[RPBE] cubic RuCuAl intermetallic in F-43m, under biaxial strain of -3% in the (111) plane: average volume per atom = 15.3 Å³/atom
[DFT (r2SCAN)] HfTiN2 in C2/m, C2/m order: average volume per atom = 10.6 Å³/atom
[SevenNet-0 (machine-learned potential)] tetragonal RuNiCuAl intermetallic in P4mm, -2% uniaxial deformation along [001] (remark: doubtful: it relaxed to a cell whose proportions differ from the given one's by over 8%): average volume per atom = 12.5 Å³/atom
[DFT (LDA)] orthorhombic ordered TiSi0.5Ge0.5 in Pmmm, at a pressure of 20 GPa: average volume per atom = 12.9 Å³/atom
[DFT-PBEsol] MgCd4Zn3O8 in Pm, -1.2% uniaxial strain along [001]: average volume per atom = 13.9 Å³/atom
[DFT-PBEsol] CuAu-ordered In0.5Ga0.5Sb in P-4m2, -0.8% uniaxial deformation along [100]: average volume per atom = 31.4 Å³/atom
[GFN1-xTB (tight binding)] SiGe in P63/mmc: average volume per atom = 18.6 Å³/atom
[MACE-MPA-0+D3(BJ) (machine-learned potential)] orthorhombic potassium niobium tungsten oxide (KNbWO6) in Imma: average volume per atom = 15.8 Å³/atom
[MACE-MPA-0 (machine-learned potential)] rhombohedral ordered Ga0.5Al1.5O3 in R32: average volume per atom = 9.0 Å³/atom
[MACE-MPA-0 (machine-learned potential)] AlAs in Pa-3: average volume per atom = 21.8 Å³/atom; vs measured: AlAs (F-43m): volume 22.67 Å³/atom (diffraction)
[PET-MAD-S 1.6 (machine-learned potential)] rhombohedral cesium platinum palladium fluoride (Cs4PtPdF12) in R-3m: average volume per atom = 20.3 Å³/atom
[DFT-PBEsol] tetragonal niobium chromium nitride (NbCrN2) in P4/mmm, -3% uniaxial deformation along [100]: average volume per atom = 9.5 Å³/atom
[MACE-MPA-0 (machine-learned potential)] La2MnAl8 in P4/mmm: average volume per atom = 20.3 Å³/atom
[PBE+D3(BJ)] tetragonal CuSe (copper(II) selenide) in P4/nmm, under biaxial strain of +0.8% in the (001) plane: average volume per atom = 18.2 Å³/atom; vs measured: unstrained CuSe (P63/mmc): volume 19.31 Å³/atom (diffraction)
[DFT (r2SCAN)] trigonal yttrium scandium aluminum nitride (YScAlN3) in P3m1: average volume per atom = 11.4 Å³/atom
[optB88-vdW] hexagonal tantalum ruthenium nitride (Ta2RuN3) in P-6: average volume per atom = 11.5 Å³/atom